Crystal, Space group, Case, expt., Method, Result
Rb₄Pd₃Ni₃S₈, C2, -1% biaxial strain in the (001) plane, -, DFT-r2SCAN, calculated smallest valence-to-conduction band gap at the same k-point 1.253 eV
SnSi₄C₅, Imm2, -, -, MS2, me* 0.29 m0
Hf₃ZrN₄, Cmmm, at 1.5 GPa, -, PET-MAD-S 1.6 (machine-learned potential), volume per atom 12 Å^3/atom
MgCu₂, Fd-3m, -, volume 14.42 Å³/atom (diffraction), SevenNet-0 (machine-learned potential), volume per atom 14 Å^3/atom
MgAl, R-3m, on the lattice of InAl, -, DFT-PBEsol, average distance from each atom to its closest neighbor 3.057 Å; avg. NN distance at the Mg site (12 neighbors) 3.098 Å
TiTaSiGe, Pmmm, +2% biaxial strain in the (001) plane, -, DFT-r2SCAN, calculated bandgap energy 0.0 eV
Ba₄Co₂P₃Cl₃, C2/m, -, -, DFT-PBEsol, avg. NN distance at the Co site (2 neighbors) 2.080 Å
Sc3MnO6, Cmc21, -, -, DFT-r2SCAN, maximum atom-resolved spin moment 3.620 μ_B